crystal & symmetry & theory & volume [Å³ per atom] & measured \\
\hline
Na2Ta4O11 & R-3c & r²SCAN & 12.0 & volume 11.92 Å³/atom (293 K, diffraction) \\